Crystal & Symmetry & Case & Theory & Remark & Result & observed \\
\hline
tetragonal LaIrP & I4$_1$md, tetragonal & - & HSE12s & - & computed electronic band gap 0.00 eV & band gap 0 eV (a metal, no gap) \\
tetragonal AgPd$_2$Sn & P4mm, tetragonal & - & r2SCAN-L & - & V/N 17.8 Å³ per atom & - \\
tetragonal Ba$_2$AgCu & P4/mmm, tetragonal & - & r2SCAN & - & c-axis resistivity scaling figure of merit (ρ$_{0λ}$) 14.96 10⁻¹⁶ Ω m² & - \\
orthorhombic MgTiZnGa & Pmmm, orthorhombic & - & AM05 & - & near-Fermi-level density of states (DOS, window half-width ≈ 0.2 eV) 0.456 states/eV per atom; average electron speed at the Fermi level 4.337 10⁵ m/s & - \\
PbGaAlTe4 & P4/nbm & - & r2SCAN & without LO-TO splitting & highest optical phonon frequency at Γ 335 cm^-1 & - \\
trigonal GaAlAs$_2$ & P3m1, trigonal & (0001) biaxial strain, ε = +0.5% & PBEsol & - & computed electronic band gap 0.64 eV & - \\
Sr2MgCrO6 & I4/m & - & r2SCAN & doubtful & effective mass of electrons 1.00 mₑ & - \\
trigonal Pb$_4$Cd$_2$Se$_5$Te & P$\bar{3}$m1, trigonal & - & r2SCAN+SOC & doubtful: the gap is so narrow that the bands may be inverted & orientationally averaged effective hole mass (harmonic average) 0.126 mₑ & - \\
monoclinic Mn$_2$Fe$_2$PdNi & P2/m, monoclinic & - & PBEsol & doubtful & lowest optical-branch frequency at the BZ center (negative for an imaginary mode) 103.4 cm^-1 & - \\
TiCo2Al2 & I4/mmm & at 4 GPa & HSE06 & doubtful: it relaxed to a cell whose proportions differ from the given one's by over 8% & V/N 13.5 Å³ per atom & - \\
zinc-blende strontia & - & - & LDA & - & formation energy from the elements -2.87 eV atom⁻¹ & SrO (Fm-3m): formation enthalpy -592 kJ/mol (298 K, Kubaschewski thermochemical tables) \\
Sr2AgGa & Fm-3m & - & MACE-MPA-0 (machine-learned potential) & - & G$_{VRH}$ 18.35 GPa; Hill-averaged Young's modulus 44.99 GPa; second-order elastic constant C$_{11}$ 45.81 GPa; second-order elastic constant C$_{12}$ 18.13 GPa; second-order elastic constant C$_{44}$ 22.16 GPa; VRH Poisson's ratio 0.226 & - \\
triclinic Cu$_2$CdSiS$_2$TeSe & P1, triclinic & - & WC & doubtful: it includes the strain energy of another functional's geometry & formation energy from the elements -0.37 eV atom⁻¹ & - \\
monoclinic Sn$_4$PbGeS$_2$Te$_4$ & Cm, monoclinic & - & N12 & - & formation energy from the elements -0.26 eV atom⁻¹ & - \\
orthorhombic ScAl$_2$N$_3$ & Imm2, orthorhombic & - & PBEsol & - & polycrystalline shear wave velocity 4.658 km/s; θ$_D$ from elastic constants 685.4 K & - \\
tetragonal Si$_3$C$_2$Ge & I$\bar{4}$m2, tetragonal & (100) biaxial strain, ε = -3% & PET-MAD-S 1.6 (machine-learned potential) & - & strain energy per atom 24.14 meV per atom; mean biaxial stress (tension positive) -10.12 GPa & - \\
orthorhombic TaMo$_2$ & Cmmm, orthorhombic & - & LDA & - & computed electronic band gap 0.00 eV & - \\
orthorhombic TiIr$_5$ & Cmmm, orthorhombic & - & LDA (VWN) & - & near-Fermi-level density of states (DOS, window half-width ≈ 0.2 eV) 0.833 states/eV per atom & - \\
tetragonal YInGa$_2$N$_4$ & I$\bar{4}$, tetragonal & (001) biaxial strain, ε = -3.6% & r2SCAN & - & lattice strain Δd/d$_0$ of the (001) planes 5.356 % & - \\
Mg4SSe3 & Pm-3m & +0.8% uniaxial strain along [110] & PBEsol & - & V/N 19.6 Å³ per atom & - \\
La2AuZnSi2 & P-6m2 & - & PBEsol & doubtful & ρ(300 K) 163.9 uOhm cm & - \\
tetragonal Al$_7$NP$_6$ & I$\bar{4}$m2, tetragonal & - & PBEsol & - & lowest optical-branch frequency at the BZ center (negative for an imaginary mode) 77.41 cm^-1; orientationally averaged electronic relative permittivity ε$_r$,∞ 8.503; mean long-wavelength refractive index 2.916 & - \\
Sr3PbO4 & Amm2 & +1.5% biaxial strain in the (100) plane & PBEsol & - & lowest optical-branch frequency at the BZ center (negative for an imaginary mode) -82.42 cm^-1; orientationally averaged electronic relative permittivity ε$_r$,∞ 5.502; mean long-wavelength refractive index 2.346 & - \\
monoclinic SrCF & C2/m, monoclinic & - & HISS & - & computed electronic band gap 5.68 eV & - \\